compound & space group & expt. & method & remark & result \\
\hline
Cs4CuAgP2 & C2/m & - & HSE06 hybrid DFT & - & calculated minimum direct energy gap 1.67 eV; calculated SOC-corrected band gap 1.56 eV \\
Ce$_6$CdSi$_2$S$_{14}$ & P3 & - & HSE06 hybrid DFT & - & calculated minimum direct energy gap 2.75 eV \\
Fr4TlBr5 & I4 & - & r²SCAN+rVV10 & - & calculated minimum direct energy gap 4.22 eV; calculated SOC-corrected band gap 3.86 eV; calculated smallest direct gap including spin–orbit coupling (SOC) 3.86 eV \\
apatite-type Ba$_5$Mn$_3$O$_{12}$F & - & - & r²SCAN+U & - & calculated minimum direct energy gap 2.22 eV \\
AuSbTe & C2/c & - & HSE06 hybrid DFT & - & calculated minimum direct energy gap 0.70 eV; calculated SOC-corrected band gap 0.39 eV; calculated smallest direct gap including spin–orbit coupling (SOC) 0.63 eV \\
MgVSiO$_5$ & P1 & - & HSE06 hybrid DFT & - & calculated minimum direct energy gap 2.94 eV \\
AgBiP$_2$O$_7$ & P2$_1$/c & - & r2SCAN meta-GGA & - & calculated minimum direct energy gap 3.59 eV; calculated SOC-corrected band gap 2.88 eV \\
C$_2$H$_8$FN$_4$O$_4$P & Cc & - & HSE06 hybrid DFT & - & calculated minimum direct energy gap 6.63 eV; calculated SOC-corrected band gap 6.63 eV \\
LiCuPdCl$_6$ & P4$_2$nm & - & HSE06 hybrid DFT & - & calculated minimum direct energy gap 1.54 eV \\
Cs3PdF6 & P4/mnc & - & HSE06 hybrid DFT & - & calculated minimum direct energy gap 2.95 eV \\
KLuZnS3 & Cmcm & - & HSE06 hybrid DFT & - & calculated minimum direct energy gap 3.83 eV; calculated SOC-corrected band gap 3.71 eV \\
CaHgGa$_2$Cl$_8$ & R$\bar{3}$ & - & HSE06 hybrid DFT & - & calculated minimum direct energy gap 3.50 eV; calculated SOC-corrected band gap 3.39 eV; calculated smallest direct gap including spin–orbit coupling (SOC) 3.52 eV \\
PbZrBr$_6$ & C2/m & - & HSE06 hybrid DFT & - & calculated minimum direct energy gap 3.29 eV; calculated SOC-corrected band gap 3.00 eV; calculated smallest direct gap including spin–orbit coupling (SOC) 3.00 eV \\
KHgAsCl$_6$ & P312 & - & HSE06 hybrid DFT & - & calculated minimum direct energy gap 4.05 eV; calculated SOC-corrected band gap 3.70 eV; calculated smallest direct gap including spin–orbit coupling (SOC) 4.05 eV \\
BiMnCl6 & C2 & - & HSE06 hybrid DFT & - & calculated minimum direct energy gap 1.70 eV; calculated SOC-corrected band gap 1.59 eV \\
BaMn(SO$_4$)$_2$ & C2/m & - & HSE06 hybrid DFT & - & calculated minimum direct energy gap 6.06 eV \\
CsInVCl$_6$ & P312 & - & HSE06 hybrid DFT & - & calculated minimum direct energy gap 2.95 eV \\
AgAl$_{11}$O$_{17}$ & Cmcm & - & r2SCAN meta-GGA & - & calculated minimum direct energy gap 3.75 eV \\
Rb$_2$KUBr$_8$ & P2/m & - & HSE06 hybrid DFT & - & calculated minimum direct energy gap 1.27 eV \\
SrMg3TiN4 & Cm & - & HSE06 hybrid DFT & - & calculated minimum direct energy gap 3.52 eV; calculated SOC-corrected band gap 3.36 eV \\
Tl$_2$ErInI$_6$ & R3 & - & r²SCAN+rVV10 & 4f levels left out & calculated minimum direct energy gap 2.80 eV; calculated SOC-corrected band gap 2.58 eV; calculated smallest direct gap including spin–orbit coupling (SOC) 2.63 eV \\
Rb$_3$NbF$_6$ & P$\bar{1}$ & - & r2SCAN meta-GGA & - & calculated minimum direct energy gap 0.91 eV \\
Na2(IO3)(OH) & Pmn21 & - & HSE06 hybrid DFT & - & calculated minimum direct energy gap 5.02 eV; calculated SOC-corrected band gap 4.84 eV; calculated smallest direct gap including spin–orbit coupling (SOC) 4.93 eV \\
Cs$_2$Rb$_2$KCuSb$_2$ & R$\bar{3}$m & - & HSE06 hybrid DFT & - & calculated minimum direct energy gap 1.67 eV; calculated SOC-corrected band gap 1.50 eV; calculated smallest direct gap including spin–orbit coupling (SOC) 1.52 eV \\
Ba$_4$Sb$_2$O & P2$_1$/m & - & HSE06 hybrid DFT & - & calculated minimum direct energy gap 1.49 eV; calculated SOC-corrected band gap 1.28 eV; calculated smallest direct gap including spin–orbit coupling (SOC) 1.34 eV \\
LaAlTe3 & C2/m & - & HSE06 hybrid DFT & - & calculated minimum direct energy gap 1.48 eV; calculated SOC-corrected band gap 1.21 eV; calculated smallest direct gap including spin–orbit coupling (SOC) 1.21 eV \\
holmium orthoferrite (HoFeO$_3$) & Pnma & optical gap 2.07 eV (taking the gap as direct, at room temperature, from a Tauc plot of absorbance, on a polycrystal) & HSE06 hybrid DFT & 4f levels left out & calculated minimum direct energy gap 3.65 eV \\
K$_2$Tl$_2$HgBr$_6$ & C2/m & - & HSE06 hybrid DFT & - & calculated minimum direct energy gap 2.80 eV; calculated SOC-corrected band gap 2.73 eV; calculated smallest direct gap including spin–orbit coupling (SOC) 2.73 eV \\
NaTiSn(PO$_4$)$_3$ & R3c & - & r2SCAN meta-GGA & - & calculated minimum direct energy gap 3.06 eV; calculated SOC-corrected band gap 3.06 eV \\
Ca$_2$ZrTiSi$_2$O$_{10}$ & P$\bar{1}$ & - & GW (G0W0 from r²SCAN) & - & calculated minimum direct energy gap 5.83 eV; QP renormalization factor Z$_{VBM}$ 0.76; QP renormalization factor Z$_{CBM}$ 0.74; calculated SOC-corrected band gap 5.80 eV; calculated smallest direct gap including spin–orbit coupling (SOC) 5.83 eV \\
C5H11KO8S & P21 & - & HSE06 hybrid DFT & - & calculated minimum direct energy gap 7.15 eV; calculated SOC-corrected band gap 7.15 eV \\
Mg2CdO3 & Cc & - & HSE06 hybrid DFT & - & calculated minimum direct energy gap 3.24 eV; calculated SOC-corrected band gap 3.20 eV \\